Relaxed structures from a DFT study of cubic ZnS (F-43m) with Cl on 3.12% of the S sites (8.0×10²⁰ cm⁻³); periodic array of neutral dopants, at the undoped r2SCAN lattice

They can include metastable forms, forms that only their symmetry keeps from distorting, and reference structures, such as a clean host or a free molecule. Many lattices were held, and may come from another functional.

A doped cell (1 Cl, 31 S and 32 Zn atoms), relaxed in r2SCAN on the undoped crystal's lattice:
64
Lattice="10.7802 0 0 0 10.7802 0 0 0 10.7802" pbc="T T T"
S 1.353 1.347 1.343
S 6.756 1.344 1.339
S 9.445 4.026 1.337
S 4.038 4.061 1.338
S 1.348 6.74 1.345
S 6.725 6.747 1.338
S 4.044 9.437 1.345
S 9.437 9.431 1.345
Zn 5.278 2.583 2.576
Zn 8.214 5.515 2.57
Zn 0.023 2.693 2.692
Zn 2.683 5.394 2.692
Zn 0.011 8.095 2.691
Zn 5.39 8.103 2.692
Zn 2.689 10.775 2.691
Zn 8.089 10.766 2.693
S 9.444 1.342 4.026
S 1.352 4.045 4.041
Cl 6.745 4.046 4.04
S 4.038 6.747 4.026
S 1.351 9.435 4.041
S 6.74 9.435 4.041
S 4.039 1.344 4.053
S 9.445 6.748 4.058
Zn 2.684 2.695 5.39
Zn 0.021 5.393 5.392
Zn 2.69 8.095 5.392
Zn 8.09 8.104 5.39
Zn 0.01 10.774 5.392
Zn 5.389 10.766 5.388
Zn 8.206 2.576 5.508
Zn 5.278 5.509 5.504
S 1.348 1.348 6.737
S 6.723 1.342 6.743
S 4.039 4.031 6.743
S 9.442 4.059 6.742
S 1.353 6.741 6.738
S 6.757 6.747 6.743
S 4.044 9.432 6.738
S 9.437 9.438 6.737
Zn 2.695 0 8.086
Zn 0.009 2.693 8.09
Zn 5.389 2.696 8.1
Zn 2.69 5.394 8.091
Zn 8.09 5.392 8.1
Zn 0.002 8.088 8.086
Zn 5.391 8.094 8.091
Zn 8.089 10.775 8.09
S 4.044 1.348 9.434
S 9.435 1.348 9.427
S 1.35 4.044 9.43
S 6.74 4.044 9.431
S 4.044 6.741 9.428
S 9.437 6.739 9.435
S 1.35 9.434 9.432
S 6.74 9.435 9.431
Zn 2.69 2.695 10.771
Zn 8.088 2.694 10.761
Zn 0.011 5.394 10.771
Zn 5.391 5.395 10.762
Zn 2.697 8.088 10.778
Zn 8.09 8.095 10.77
Zn 0.001 10.779 10.776
Zn 5.39 10.775 10.772
